Simulation summary

compound  space group  system  functional  remark  result  experiment
BaZn3P3  Pm-3n, no. 223  neutral P vacancy, 28-atom supercell, elemental reference states  r²SCAN  -  formation enthalpy 1.66 eV  -
ordered Sr0.25Ca0.75Mg  P4/mmm, no. 123  Zr substitutional on Ca (site 1 of 3), 16.7% Zr-doped  LDA  -  density of electronic states g(E) within roughly 0.4 eV on either side of the Fermi level 0.911 states/eV per atom  -
BaTeO4  P21/c  H substituting for O (site 3 of 4), 1 in 32  HSE06  -  a-axis lattice constant 5.947 angstrom; lattice parameter b 5.087 angstrom; unit-cell edge length c 14.72 angstrom; relative change in volume per atom 0.781 %  -
Ca4Au5In  P4/mmm, no. 123  (110)-oriented surface, d_slab = 5.0 Å  r2SCAN+SOC  doubtful: it includes the strain energy of another functional's geometry  surface formation energy 0.62 J m⁻²  -
SnGe7C2  I-4m2  (100) surface, 7.4 Å film  HISS  doubtful: it includes the strain energy of another functional's geometry  surface formation energy 0.93 J m⁻²  -
ZrCu4Zn  F-43m  -  PBEsol  -  density of electronic states g(E) within roughly 0.4 eV on either side of the Fermi level 0.360 states/eV per atom  -
MgCdSSe  Pmn21  (100) surface, 10.4 Å film  MGGAC  -  ionization potential 6.62 eV  -
Y2Au2Pb  P4_2/mnm, no. 136  -  r²SCAN  -  a-axis lattice constant 8.019 angstrom; unit-cell edge length c 7.437 angstrom; density 10.82 g cm⁻³; average nearest-neighbor distance ⟨dNN⟩ 2.968 angstrom; shortest interatomic distance d_min 2.848 angstrom  -
heazlewoodite (trinickel disulfide)  -  (0001)-oriented surface, d_slab = 9.3 Å  WC  -  calculated band gap 0.00 eV  bulk Ni3S2 (R32): band gap = 0 eV (a metal, no gap)
Hf3Sb  P1, no. 1  Bi substitutional on Sb, substituted fraction x = 1/8  PBEsol  -  density of electronic states g(E) within roughly 0.4 eV on either side of the Fermi level 0.708 states/eV per atom  -
Ge3Se4  C2/m, no. 12  (010)-oriented surface, d_slab = 9.3 Å  PBEsol  -  work function Φ 5.02 eV  -
cubic hafnium(IV) nitride  -  Ir substitutional on Hf, substituted fraction x = 1/12  LDA  doubtful: the moment doesn't fit the electron count, so bands are partly filled on this k-mesh  total magnetic moment per cell 0.884 μB; maximum local spin moment 0.352 μB  -
CuAl2-type Ta2Ni  I4/mcm, no. 140  -  r²SCAN  -  density of electronic states g(E) within roughly 0.4 eV on either side of the Fermi level 0.840 states/eV per atom  -
Ti2CoNi3Al10  Amm2, no. 38  -  LDA  doubtful: it includes the strain energy of another functional's geometry  ΔE_mix vs. I4/mmm TiNi2Al5 and I4/mmm TiCo2Al5 -1.207 meV atom⁻¹  -
Hf2Rh6C  Fm-3m, no. 225  (111)-oriented surface, d_slab = 9.2 Å  PBEsol  -  work function Φ 5.20 eV  -
Zn5In2Te4Se4  C2  -  PET-OMAD-S+D3(BJ) (machine-learned potential)  -  K0 47 GPa  -
Ca8Y  I4/mmm  (001) surface, 5.4 Å film  PBEsol  -  work function Φ 2.65 eV  -
Ti3NbRu3Co  Amm2  Mn substituting for Co, 1 in 4  LDA  -  density of electronic states g(E) within roughly 0.4 eV on either side of the Fermi level 0.688 states/eV per atom; spin polarization near the Fermi level 4.77 %; total magnetic moment per cell 2.357 μB; maximum local spin moment 1.030 μB  -
AuCu4Sn3  Pmm2, no. 25  Ag substitutional on Au, substituted fraction x = 1/4  r²SCAN  -  substitution energy E_sub 0.38 eV  -
Ga7P3As3Sb  Cm, no. 8  neutral As self-interstitial, cell size N_atoms = 42  HSE06  -  calculated E_LUMO − E_HOMO 0.000 eV  -
AgInSeSO8  Cm  -  r²SCAN  -  average distance between Se and its 4 nearest neighbours 1.655 angstrom; average distance between S and its 4 nearest neighbours 1.479 angstrom  -
CaIn3Bi2  C2/c  -  r²SCAN  without LO-TO splitting  highest optical phonon frequency at Γ 169 cm^-1  -
anorpiment (arsenic(III) sulfide)  -  Pb substitutional on As (site 1 of 4), substituted fraction x = 1/16  r2SCAN+D3(BJ)  doubtful  total magnetic moment per cell 0.498 μB; maximum local spin moment 0.058 μB  -
La2IrGe  -  (100) thin film, roughly 11 angstroms thick, using the ordered phase's crystallographic axes  rVV10  -  density of electronic states g(E) within roughly 0.2 eV on either side of the Fermi level 0.853 states/eV per atom  -
Mn2Pd3Au6  C2/m, no. 12  -  PET-OMat-S (machine-learned potential)  -  K0 132 GPa  -
Ag4Sn3Se8  R-3m, no. 166  neutral Se vacancy (4-fold site), cell size N_atoms = 30  r²SCAN  -  density of electronic states g(E) within roughly 0.4 eV on either side of the Fermi level 0.361 states/eV per atom  -
Y3MnAlS7  P6_3, no. 173  -  PBEsol+DMFT  not the ground state  highest long-lived on-site d-electron moment in the paramagnetic (PM) phase 4.666 μB; largest equal-time local magnetic moment of any d shell 4.702 μB  -
Ti2ZnO  Cmcm  (001) surface, 10.3 Å film  v2-sregTM  -  calculated band gap 0.00 eV  -
Nb2IrAl3  P6_3/mmc, no. 194  -  PBEsol  -  mean atomic volume 15.3 Å³/atom  -
Ti3Co2Ga3  P-62m  -  HSE06  doubtful: it includes the strain energy of another functional's geometry  formation energy per atom -0.40 eV atom⁻¹  -
HfPdAu2  Pmmn  -  HISS  -  density of electronic states g(E) within roughly 0.2 eV on either side of the Fermi level 0.283 states/eV per atom  -
Zr7NbNi  Fmm2, no. 42  -  r2SCAN+rVV10  -  density of electronic states g(E) within roughly 0.4 eV on either side of the Fermi level 1.347 states/eV per atom  -